We ran HSE06 on ErLuNi₂Ga₄ in Amm2, No. 38 and found that its magnetization M is 0.4 Bohr magnetons per atom. When altaite (lead telluride) is calculated with HSE06, the calculated direct band gap is 1.180 eV. When it is measured, the smallest direct gap is 0.32 eV (rocksalt, 300 K, direct). When Ga₄SiC₄ in P6₃mc, No. 186 ((0001) biaxial strain, ε = +1.5%) is calculated with LDA, the calculated direct band gap is 1.796 eV. When NiAuSn6 in R-3 is calculated with PBEsol, the lowest optical-branch frequency at the BZ center (negative for an imaginary mode) is 34.18 cm-1. We ran LDA on MnPtSe₃S in Pm, No. 6 (parallel spins) and found that its maximum local spin moment is 2.568 Bohr magnetons. We ran LDA on SnSi7 in P-4m2 and found that its calculated direct band gap is 0.274 eV. We ran r2SCAN+rVV10 on Sc₄AlInSi₄ in P4/m, No. 83 and found that its V/N is 18 Å³ per atom. We ran RPA@r2SCAN on Rb₂PbBr₄ in C2/m, No. 12 and found that its heat of formation is -1.7 eV per atom. We ran r2SCAN+D3(BJ) on C₉H₅N in P1̄, No. 2 ((001) biaxial strain, ε = +1.5%) and found that its unit-cell parameter a is 3.818 angstrom, its unit-cell edge length b is 8.908 angstrom, its lattice parameter c is 10.13 angstrom, its crystal density is 1.274 g cm⁻³, its ⟨d_NN⟩ is 1.148 angstrom and its d_min(H–first shell) is 1.081 angstrom. We ran PBEsol on RuAgCu₂ in P2/m, No. 10 ((001) biaxial strain, ε = +3.6%) and found that its near-Fermi-level density of states (DOS, window half-width ≈ 0.2 eV) is 0.570 states/eV per atom, its average v_F is 4.296 10⁵ m/s, its strain energy is 36.29 meV/atom and its ⟨σ_∥⟩ (tension positive) is 11.05 GPa. We ran PET-OMAD-S (machine-learned potential) on MgZnSSe in R3m and found that its V/N is 22 Å³ per atom. We ran r2SCAN on Pd₃Ga₇ in Im3̄m, No. 229 and found that its V/N is 17 Å³ per atom. When Cd₄ZnHgSe₅Te in Cm, No. 8 (uniaxially strained by +3% along [001], zero transverse strain) is calculated with PBEsol, the strain energy is 4.937 meV/atom and the uniaxial stress σ (positive in tension) is 2.038 GPa. We ran r2SCAN on IrRu₈ in I4/mmm, No. 139 and found that its near-Fermi-level density of states (DOS, window half-width ≈ 0.2 eV) is 1.020 states/eV per atom. When Ca₂MgPt₄Ge₃ in P4̄m2, No. 115 ((110) biaxial strain, ε = -3%) is calculated with AM05, the near-Fermi-level density of states (DOS, window half-width ≈ 0.2 eV) is 0.457 states/eV per atom. When Zr₃O in R3̄c, No. 167 (uniaxial strain ε = +1.5% along [112̄0]) is calculated with PBEsol, the V/N is 18 Å³ per atom. Experimentally, unstrained Zr3O (R-3c) has a volume of 17.83 Å³/atom (diffraction).